PBE+U predicts that CdCr4O7 [C2/c] has a formation energy from the elements of -1.9 eV atom⁻¹. WC predicts that I3PbTl [Pm-3m] has a harmonic mean of the directional hole effective masses of 0.121 m_e. GGA-PBE predicts that C3Ge2Si3Sn2 [R3m] (+1.6% biaxial strain in the (0001) plane) has a mean atomic volume of 18 Å3/atom. GGA-PBEsol gives NbSi [Cmmm] a density of states N(E) averaged over approximately EF ± 0.2 eV of 0.517 states/eV per atom and a mean Fermi speed of 7.136 10⁵ m/s. GGA-PBEsol predicts that V3Co [Pm-3n] has a formation energy from the elements of -0.2 eV atom⁻¹. GGA-PBE gives CoCu2Ni [P4mm] a net magnetic moment μ of 0.5 Bohr magnetons per atom. RPBE+D3 gives CuPt-type GaInP2 (remark: without LO-TO splitting) a highest Γ-point phonon frequency of 351 1/cm. When GaInP2 (alloy, F-43m) is measured, the highest zone-centre phonon is 372 cm⁻¹ (infrared transmission). GGA-PBE predicts that BaCuF4 [Cmc2_1] (+3% biaxial strain in the (001) plane, other dimensions held) has a net magnetic moment μ of 0.2 Bohr magnetons per atom.